Simulation summary

We ran r²SCAN on Ta3Cr8Al (P3m1) and found that its volume is 13.4 Å³/atom.

We ran HSE on KScSe2 (R-3m) and found that its volume is 26.2 Å³/atom.

We ran r²SCAN on C2 Ti1 Zr2 (No. 12) and found that its volume is 14.6 Å³/atom.

We ran HSE06+D3 on InSb3Se6 (P21/m) and found that its volume is 25.6 Å³/atom.

When Zr2AlSi2 (P4/mbm) is calculated with r²SCAN, the volume is 17.2 Å³/atom.

We ran r²SCAN on delta′-SrSiO3 (No. 14) and found that its volume is 13.7 Å³/atom. When SrSiO3 (C2/c) is measured, the volume is 14.92 Å³/atom (293 K, diffraction).

When eta-Ti4Ni2O is calculated with r²SCAN, the volume is 12.8 Å³/atom. Experimentally, Ti4Ni2O (Fd-3m) has a volume of 12.98 Å³/atom (diffraction).

When C5 Hf6 S1 (No. 12) is calculated with r²SCAN, the volume is 13.3 Å³/atom.

We ran HSE on B1 Cd1 Ga1 O4 (No. 62) and found that its volume is 10.4 Å³/atom.

When Co1 Ge1 Tm1 (No. 62) is calculated with r²SCAN, the volume is 17.0 Å³/atom.

When ScRuP (P-62m) is calculated with r²SCAN, the volume is 14.9 Å³/atom.

We ran r²SCAN+rVV10 on Ga2 Ta3 (No. 127) and found that its volume is 16.3 Å³/atom.

We ran r²SCAN on Fe3Ir13 (Amm2) and found that its volume is 13.9 Å³/atom.

We ran r²SCAN+U+rVV10 on As1 Ni1 O3 (No. 1) and found that its volume is 11.8 Å³/atom.

We ran r²SCAN on Ga1 Si1 Ti1 (No. 63) and found that its volume is 15.0 Å³/atom.

We ran r²SCAN+rVV10 on Cd1 O4 Sc2 (No. 227) and found that its volume is 12.9 Å³/atom.

We ran r²SCAN on C2 Ga1 Ti4 (No. 166) and found that its volume is 13.5 Å³/atom.

We ran HSE06+D3 on O5 Pd1 Se2 (No. 15) and found that its volume is 14.3 Å³/atom. Experiment gives it a volume of 14.49 Å³/atom (193 K, diffraction).

We ran r²SCAN on C2 Hf1 Ta2 (No. 71) and found that its volume is 13.7 Å³/atom.

We ran r²SCAN on Hf3Te (I-4) and found that its volume is 21.9 Å³/atom.

When Tl2Ge2Se5 (C2/c) is calculated with r²SCAN+rVV10, the volume is 28.9 Å³/atom. In the lab, Tl2Ge2Se5 (C2/c) shows a volume of 29.15 Å³/atom (diffraction).

We ran r²SCAN+rVV10 on In6 S2 Se3 (No. 166) and found that its volume is 25.1 Å³/atom.

We ran r²SCAN on Al2 Co5 Mn1 (No. 123) and found that its volume is 11.4 Å³/atom.

When SrAuO2 (C2/m) is calculated with r²SCAN, the volume is 15.8 Å³/atom.